Calculated properties

| Crystal | Symmetry | Case | Theory | Remark | Result | measured |
|---|---|---|---|---|---|---|
| monoclinic LaV2O6 | #12 | +3% biaxial strain in the (010) plane | PBEsol+U | - | maximum local spin moment 0.614 μB | - |
| orthorhombic Ag2SiTe3 | #44 | - | PBEsol | - | shear modulus (VRH average) 15.07 GPa; VRH-averaged elastic modulus E 41.08 GPa; Poisson's ratio (Voigt–Reuss–Hill average) 0.363; polycrystalline longitudinal elastic wave velocity vl 3.454 km s⁻¹; transverse sound velocity vt of the polycrystalline aggregate 1.600 km s⁻¹; θD from elastic constants 173.7 K | - |
| rhombohedral W6Ni7 | #166 | +1% biaxial strain in the (0001) plane | r2SCAN-L | - | density of states within about 0.4 eV of the Fermi energy 1.097 states/eV per atom | - |
| Co2CrGaO6 | R3 | +1.6% biaxial strain in the (0001) plane, other dimensions held | vdW-DF-C09 | - | theoretical E_gap 0.3 eV | - |
| monoclinic RuTeSe | #10 | - | optB88-vdW | doubtful: it includes the strain energy of another functional's geometry | enthalpy of formation -0.3 eV atom⁻¹ | - |
| trigonal Ta3Nb2CrC6 | #156 | -1.5% uniaxial strain along [1-100] | PBEsol | - | density of states within about 0.4 eV of the Fermi energy 0.403 states/eV per atom; spin polarization near the Fermi level 16.21 %; maximum local spin moment 1.606 μB; strain energy per atom 3.675 meV/atom; uniaxial normal stress (compression negative) -7.279 GPa | - |
| SrCaRh2O6 | C2/m | - | SevenNet-0 (machine-learned potential) | - | enthalpy of formation -1.7 eV atom⁻¹ | - |
| La2LuScGa4 | P4/mmm | - | r2SCAN | - | density of states within about 0.2 eV of the Fermi energy 0.526 states/eV per atom | - |
| Mg2Hg2ZnTe5 | I-4m2 | - | PBEsol | without LO-TO splitting | highest Γ-point phonon frequency 281 1/cm | - |
| tetragonal BaSrAu2S2F2 | #99 | - | PBEsol | - | mh* (harmonic average over directions) 0.584 m_0 | - |
| chalcopyrite AgGaSe2 | - | at 1 GPa | revPBE0 | - | theoretical minimum direct band gap 2.169 eV | AgGaSe2 (I-42d) at ambient pressure: band gap 1.8 eV (powder, optical band gap) |
| rhombohedral Pd2NiSn4 | #166 | - | r2SCAN | - | theoretical E_gap 0.0 eV | - |
| hexagonal Ti3ZrBi2P2 | #187 | - | r2SCAN | - | density of states within about 0.4 eV of the Fermi energy 0.484 states/eV per atom | - |
| orthorhombic Ca2Ir2In | #71 | - | r2SCAN | - | enthalpy of formation -0.6 eV atom⁻¹ | - |
| monoclinic NbSn2Se6 | #12 | at 1 GPa | optB88-vdW | - | theoretical E_gap 0.0 eV | - |
| monoclinic ordered PtS1.25Te0.75 | #6 | +4.5% shear strain between [100] and [010] | LDA | - | density of states within about 0.4 eV of the Fermi energy 0.298 states/eV per atom | - |